{"compound": "rhombohedral LaGaB₂O₆", "space_group": "R3", "method": "DFT (PBE)", "remark": "without LO-TO splitting", "highest zone-center phonon [cm-1]": 1216}
{"compound": "rhombohedral aluminum carbide", "system": "(0001) biaxial strain, ε∥ = +3%, ε⊥ = 0", "method": "DFT (PBE)", "remark": "without LO-TO splitting", "highest zone-center phonon [cm-1]": 831, "experimental value": "Al4C3 (R-3m): highest zone-centre phonon 864 cm⁻¹ (the highest of six Raman-active modes, at room temperature, by Raman spectroscopy, on a powder)"}
{"compound": "tetragonal BaCdBiF", "space_group": "P4/nmm", "system": "+2% axial strain in the [001] direction", "method": "PET-MAD-S 1.6 (machine-learned potential)", "remark": "without LO-TO splitting", "highest zone-center phonon [cm-1]": 214}
{"compound": "Cs2TiCl6", "space_group": "Fm-3m", "system": "at 6 GPa", "method": "PW91", "remark": "without LO-TO splitting", "highest zone-center phonon [cm-1]": 329}
{"compound": "SnBiF", "space_group": "P-6m2", "method": "PET-MAD-S 1.6 (machine-learned potential)", "remark": "without LO-TO splitting", "highest zone-center phonon [cm-1]": 116}
{"compound": "MoPb2", "space_group": "P6222", "method": "optB88-vdW", "remark": "without LO-TO splitting", "highest zone-center phonon [cm-1]": 150}
{"compound": "trigonal Ga₂AlP₃", "space_group": "P3m1", "system": "(0001)-plane biaxial strain: -1.2%", "method": "DFT (PBEsol)", "remark": "without LO-TO splitting", "highest zone-center phonon [cm-1]": 469}
{"compound": "CsCl-type iron monoaluminide", "method": "MACE-MPA-0 (machine-learned potential)", "remark": "without LO-TO splitting", "highest zone-center phonon [cm-1]": 294}
{"compound": "w-boron nitride", "system": "under uniaxial strain of +1.5% in the [0001] direction, other dimensions fixed", "method": "DFT (PBEsol)", "remark": "without LO-TO splitting", "highest zone-center phonon [cm-1]": 1104, "experimental value": "unstrained BN (hexagonal, AA' stacking, P63/mmc): highest zone-centre phonon 1367 cm⁻¹ (infrared spectroscopy)"}
{"compound": "InGaAlAs3", "space_group": "Cm", "method": "PBE+D3", "remark": "without LO-TO splitting", "highest zone-center phonon [cm-1]": 346}
{"compound": "B1 hafnium carbide", "system": "(110)-plane biaxial strain: +1.5%", "method": "DFT (PBE)", "remark": "without LO-TO splitting", "highest zone-center phonon [cm-1]": 431}
{"compound": "trigonal SiGe", "space_group": "P3̄m1", "system": "-1.5% axial strain in the [0001] direction", "method": "GFN1-xTB (tight binding)", "remark": "without LO-TO splitting", "highest zone-center phonon [cm-1]": 402, "experimental value": "Si0.5Ge0.5 (diamond-type random alloy, Fd-3m): highest zone-centre phonon 490 cm⁻¹ (film, 300 K, Raman scattering)"}
{"compound": "tetragonal barium titanate", "system": "(100)-plane biaxial strain: +2.4%", "method": "DFT (PBEsol)", "remark": "without LO-TO splitting", "highest zone-center phonon [cm-1]": 555, "experimental value": "unstrained BaTiO3 (P4mm): highest zone-centre phonon 515 cm⁻¹ (single crystal, Raman)"}
{"compound": "tetragonal HZO", "space_group": "P4̄m2", "system": "(001)-plane biaxial strain: +0.5%", "method": "DFT (PBE)", "remark": "without LO-TO splitting", "highest zone-center phonon [cm-1]": 636}
{"compound": "cubic PtInAl", "space_group": "F4̄3m", "method": "DFT (r2SCAN)", "remark": "without LO-TO splitting", "highest zone-center phonon [cm-1]": 215}
{"compound": "TiBiAl2O6", "space_group": "R32", "method": "MACE-MPA-0 (machine-learned potential)", "remark": "without LO-TO splitting", "highest zone-center phonon [cm-1]": 748}
{"compound": "Cs2LiLaBr6", "space_group": "Fm-3m", "system": "on the lattice of Cs2LiLaCl6", "method": "DFT (PBEsol)", "remark": "without LO-TO splitting", "highest zone-center phonon [cm-1]": 343}
{"compound": "rhombohedral GeNbO₄", "space_group": "R3̄m", "method": "MACE-MPA-0 (machine-learned potential)", "remark": "without LO-TO splitting", "highest zone-center phonon [cm-1]": 562}
{"compound": "SrCaZr2O6", "space_group": "I-42m", "method": "MACE-MPA-0 (machine-learned potential)", "remark": "without LO-TO splitting", "highest zone-center phonon [cm-1]": 772}
{"compound": "tetragonal PbCO₄", "space_group": "I4₁md", "method": "MACE-MPA-0 (machine-learned potential)", "remark": "without LO-TO splitting", "highest zone-center phonon [cm-1]": 2421}
{"compound": "hexagonal InGaTe₂", "space_group": "P6̄m2", "method": "DFT (LDA)", "remark": "without LO-TO splitting", "highest zone-center phonon [cm-1]": 280}
{"compound": "orthorhombic TaTi₇Si₈", "space_group": "Pmmm", "method": "PET-OMAD-S (machine-learned potential)", "remark": "without LO-TO splitting", "highest zone-center phonon [cm-1]": 389}
{"compound": "cubic perovskite lanthanum aluminate", "system": "under uniaxial strain of -4.5% in the [111] direction, other dimensions fixed", "method": "SevenNet-l3i5 (machine-learned potential)", "remark": "without LO-TO splitting", "highest zone-center phonon [cm-1]": 698}
{"compound": "molybdenum diselenide", "system": "nanosheet, using the NbSe₂ cell parameters", "method": "DFT (PBEsol)", "remark": "without LO-TO splitting", "highest zone-center phonon [cm-1]": 340}